{"compound": "Hf₂NbMoN₄", "space_group": "P3m1, trigonal", "system": "+1.6% biaxial strain in the (0001) plane, other dimensions held", "method": "GGA-PBE", "mean distance to the nearest neighbour [Å]": 2.267, "shortest distance from Hf to its first shell of neighbours [Å]": 2.268, "longest distance from Hf to its first shell of neighbours [Å]": 2.302}
{"compound": "BiI₃", "space_group": "C2/m, monoclinic", "experiment": "BiI3 (R-3): volume 42.23 Å³/atom (diffraction)", "method": "PBE+D3(BJ)", "volume [Å³/atom]": 42.6}
{"compound": "InB₂Sb₃", "space_group": "Fmm2, orthorhombic", "method": "rVV10", "density of states within about 0.2 eV of the Fermi level [states/eV per atom]": 0.205}
{"compound": "Bi₂O₂Se", "space_group": "I4/mmm, tetragonal", "system": "-1.6% uniaxial strain along [001]", "experiment": "unstrained Bi2O2Se (tetragonal layered, I4/mmm): a = 3.88, c = 12.16 Å", "method": "GGA-PBEsol", "lattice constant a [Å]": 3.887, "lattice constant c [Å]": 11.95, "density [g/cm³]": 9.726, "mean distance to the nearest neighbour [Å]": 2.500, "shortest distance from Bi to its first shell of neighbours [Å]": 2.313, "longest distance from Bi to its first shell of neighbours [Å]": 2.313}
{"compound": "W2Mo2Se3Te5", "space_group": "P3m1", "system": "+2% uniaxial strain along [0001]", "method": "rev-vdW-DF2", "electron effective mass [m_e]": 0.46}
{"compound": "Sn₂Si₃CGe₄", "space_group": "Imm2, orthorhombic", "method": "SCAN", "remark": "doubtful: it includes the strain energy of another functional's geometry", "formation energy [eV/atom]": 0.31}
{"compound": "MoSSe", "space_group": "Cm, monoclinic", "system": "+1.5% biaxial strain in the (100) plane", "method": "PBE+D3(BJ)", "lattice constant a [Å]": 25.37, "lattice constant b [Å]": 3.260, "lattice constant c [Å]": 5.642, "density [g/cm³]": 6.041, "mean distance to the nearest neighbour [Å]": 2.451, "shortest distance from S to its first shell of neighbours [Å]": 2.402}
{"compound": "InGa₂As₃", "space_group": "P6₃mc, hexagonal", "method": "HSE06+D3(BJ)", "theoretical band gap [eV]": 0.69}
{"compound": "GaInO₃", "space_group": "R3̄c, rhombohedral", "method": "SevenNet-0 (machine-learned potential)", "formation energy [eV/atom]": -1.61}
{"compound": "Ga₃ScAl₂N₆", "space_group": "P31m, trigonal", "system": "+1% biaxial strain in the (0001) plane", "method": "GW (G0W0@PBE)", "theoretical band gap [eV]": 3.70}
{"compound": "MgAgZnGe", "space_group": "F4̄3m, cubic", "method": "SevenNet-l3i5 (machine-learned potential)", "lowest optical phonon at the zone centre (negative if imaginary) [cm⁻¹]": 80.47}
{"compound": "Sn5SiC6", "space_group": "P31m", "method": "r²SCAN", "volume [Å³/atom]": 15.0}